Simulation summary

Experiment gives MnFe2O4 (Fd-3m) a band gap of 1.5 eV (nanostructure, 6 nm, diffuse reflectance). G0W0 from HSE06 predicts that jacobsite (manganese ferrite) (start: HSE06) has an Eg (G0W0/HSE06) of 2.36 eV, a G0W0/HSE06 lowest spin-allowed direct bandgap of 2.36 eV, a CBM spin splitting ΔE_CBM (G₀W₀/HSE06) of 2.07 eV and a splitting between majority- and minority-spin valence band edges in HSE06-based G0W0 of 1.06 eV. In the lab, Ti2O3 (R-3c) shows a band gap of 0.1 eV. G0W0 from HSE06 predicts that titanium(III) oxide [Immm] (start: HSE06) has an Eg (G0W0/HSE06) of 2.03 eV, a G0W0/HSE06 lowest spin-allowed direct bandgap of 2.08 eV, a CBM spin splitting ΔE_CBM (G₀W₀/HSE06) of 0.00 eV and a splitting between majority- and minority-spin valence band edges in HSE06-based G0W0 of 0.00 eV. G0W0 from HSE06 predicts that silver niobium fluoride (AgNb2F12) [P-1] (start: HSE06) has an Eg (G0W0/HSE06) of 5.51 eV, a G0W0/HSE06 lowest spin-allowed direct bandgap of 5.58 eV, a CBM spin splitting ΔE_CBM (G₀W₀/HSE06) of 0.00 eV and a splitting between majority- and minority-spin valence band edges in HSE06-based G0W0 of 0.00 eV.